DFT results

BiAsS4 [I-4, No. 82] / DFT (PBEsol) / volume: 24 Å³ per atom
alpha-B2O3 [P3_121, No. 152], relaxed from P31 / PBEsol+D3(BJ) / volume: 8 Å³ per atom; vs observed: volume = 9.05 Å³/atom (diffraction)
Sn4SSe2Te [P4mm, No. 99] / PET-MAD-S 1.6 (machine-learned potential) / volume: 29 Å³ per atom
CoMoSe4 [P2/c, No. 13] / r2SCAN meta-GGA / volume: 19 Å³ per atom
Pt6AgAu [P4/mmm], +3% biaxial strain in the (001) plane / PET-OMat-S (machine-learned potential) / volume: 16 Å³ per atom
C4H20Cl6Ir2O6 [P-1, No. 2], (001) biaxial strain, ε = -1.6% / rVV10 / volume: 11 Å³ per atom
Ni3Au4 [I4/mmm, No. 139] / DFT (PBEsol) / volume: 14 Å³ per atom
Hf4ZrS6Se4 [P3m1], at 0.5 GPa / PET-OMat-S+D3(BJ) (machine-learned potential) / volume: 22 Å³ per atom